First-principles data

Gd<sub>2</sub>NClI<sub>2</sub> (P-4m2, No. 115)
functional: SevenNet-l3i5 (machine-learned potential)
remark: without LO-TO splitting
maximum zone-center phonon frequency (no LO-TO splitting): 276 cm-1

W<sub>2</sub>NbCrN<sub>4</sub> (P3m1, No. 156), (0001)-plane biaxial strain: -2%
functional: DFT (PBEsol)
near-Fermi-level density of states (DOS, window half-width ≈ 0.4 eV): 0.444 states/eV per atom
E<sub>strain</sub>: 19.13 meV atom⁻¹
average in-plane normal stress (+ tensile, − compressive): -16.52 GPa

GaYN<sub>2</sub> (Cm, No. 8)
functional: PET-MAD-S 1.6 (machine-learned potential)
V/N: 14 Å3/atom

hcp hafnium
functional: DFT (r2SCAN)
lowest optical phonon frequency at Γ (imaginary shown as negative): 88.68 cm-1

GaBAs<sub>2</sub> (R3m, No. 160)
functional: WC
calculated energy gap: 0.2 eV

Au2In3Sb (R3m), -0.75% biaxial strain in the (0001) plane
functional: DFT (PBEsol)
near-Fermi-level density of states (DOS, window half-width ≈ 0.2 eV): 0.373 states/eV per atom
average in-plane normal stress (+ tensile, − compressive): -0.518 GPa

ordered Sc<sub>0.6</sub>Al<sub>0.4</sub>N (I4/mmm, No. 139)
functional: MACE-MPA-0 (machine-learned potential)
bulk modulus B: 203 GPa

HgCdSTe (R3m, No. 160)
functional: Stillinger-Weber (force field)
shear modulus (VRH average): 20.70 GPa
E<sub>Hill</sub>: 54.71 GPa
elastic stiffness coefficient c<sub>11</sub>: 79.91 GPa
elastic stiffness coefficient c<sub>12</sub>: 38.36 GPa
elastic stiffness coefficient c<sub>13</sub>: 34.36 GPa
elastic stiffness coefficient c<sub>33</sub>: 85.63 GPa

MgAl (R-3m, No. 166), +1% [1-100] uniaxial strain
functional: DFT (PBEsol)
cell length a: 3.057 Å
lattice parameter c: 14.37 Å
ρ<sub>calc</sub>: 2.211 g cm⁻³
average nearest-neighbor distance: 2.968 Å
shortest Mg–neighbor distance in the first coordination shell: 2.968 Å
largest Mg–ligand distance in the first coordination shell: 3.057 Å

ordered PbS<sub>0.5</sub>Se<sub>0.5</sub> (R-3m, No. 166)
functional: optB88-vdW
heat of formation: -0.7 eV/atom

Li<sub>2</sub>TaNbO<sub>6</sub> (R3, No. 146)
functional: HSE06@PBE
calculated energy gap: 5.4 eV

ordered Mo<sub>0.375</sub>W<sub>0.625</sub>N (P-3m1, No. 164)
functional: PET-OMat-S (machine-learned potential)
remark: doubtful: the cells may differ in a second way, such as a distortion that only some of them made, so their differences needn't come from the stated change
shear modulus (VRH average): 224.9 GPa
E<sub>Hill</sub>: 557.0 GPa
energy relative to the ordered Cm structure: 9.209 meV atom⁻¹
Poisson's ratio (Hill): 0.238
longitudinal sound velocity v<sub>l</sub> (polycrystalline): 6.963 km s⁻¹
polycrystalline shear wave velocity: 4.082 km s⁻¹

ordered Bi<sub>2</sub>S<sub>1.5</sub>Te<sub>1.5</sub> (C2/m, No. 12), at 3 GPa
functional: r²SCAN+D3(BJ)
V/N: 29 Å3/atom

alpha-quartz silica (P3<sub>2</sub>21, No. 154), (0001)-plane biaxial strain: +1%
functional: PET-OMat-S (machine-learned potential)
V/N: 14 Å3/atom
measured: unstrained SiO2 (P3221): volume 12.56 Å³/atom (diffraction)

PbBiFeTiO<sub>6</sub> (Imm2, No. 44), (100)-plane biaxial strain: -1.5%
functional: DFT (r2SCAN)
cell length a: 5.429 Å
b: 5.314 Å
lattice parameter c: 9.034 Å
ρ<sub>calc</sub>: 7.848 g cm⁻³
average nearest-neighbor distance: 1.979 Å
shortest Pb–neighbor distance in the first coordination shell: 2.515 Å

MgZn<sub>5</sub>O<sub>6</sub> (Cm, No. 8)
functional: rSCAN
calculated energy gap: 1.5 eV

TaNbO5 (Pm), +1% biaxial strain in the (010) plane
functional: DFT (PBEsol)
calculated energy gap: 1.9 eV

Ba<sub>3</sub>SrTa<sub>2</sub>O<sub>9</sub> (P-3m1, No. 164), (11-20)-plane biaxial strain: -1%
functional: SevenNet-l3i5 (machine-learned potential)
V/N: 16 Å3/atom
measured: unstrained Ba3SrTa2O9 (P63/mmc): volume 16.34 Å³/atom (diffraction)

Na<sub>4</sub>Fe<sub>3</sub>ZnAs<sub>4</sub> (Pmm2, No. 25), +1% [100] uniaxial strain
functional: DFT (PBE)
near-Fermi-level density of states (DOS, window half-width ≈ 0.4 eV): 0.633 states/eV per atom
spin polarization ratio near the Fermi energy: -31.28 %
maximum site-projected spin moment: 2.567 Bohr magnetons
E<sub>strain</sub>: 0.348 meV atom⁻¹
σ (uniaxial, tension positive): 0.496 GPa

WGeSi (Cm, No. 8)
functional: DFT (PBE)
heat of formation: 0.0 eV/atom

cadmium metastannate (R32, No. 155), (0001)-plane biaxial strain: +3%
functional: DFT (PBEsol)
lowest optical phonon frequency at Γ (imaginary shown as negative): 71.99 cm-1

hafnium germanate (P-4m2, No. 115)
functional: DFT (PBEsol)
remark: without LO-TO splitting
maximum zone-center phonon frequency (no LO-TO splitting): 739 cm-1

bcc niobium
functional: WC
near-Fermi-level density of states (DOS, window half-width ≈ 0.2 eV): 1.484 states/eV per atom
average band velocity magnitude at E<sub>F</sub>: 5.711 10⁵ m/s
shear modulus (VRH average): 27.62 GPa
E<sub>Hill</sub>: 78.86 GPa
elastic stiffness coefficient c<sub>11</sub>: 261.1 GPa
elastic stiffness coefficient c<sub>12</sub>: 142.0 GPa
measured: shear modulus 37.5 GPa (bcc, polycrystal, 298 K, commercial purity), Young's modulus 103 GPa (bcc, 298 K), C11 246.5 GPa (bcc, single crystal, 300 K), C12 135 GPa (bcc)

SnCdSe<sub>2</sub> (P4/mmm, No. 123)
functional: DFT (r2SCAN)
near-Fermi-level density of states (DOS, window half-width ≈ 0.2 eV): 0.169 states/eV per atom
average band velocity magnitude at E<sub>F</sub>: 7.413 10⁵ m/s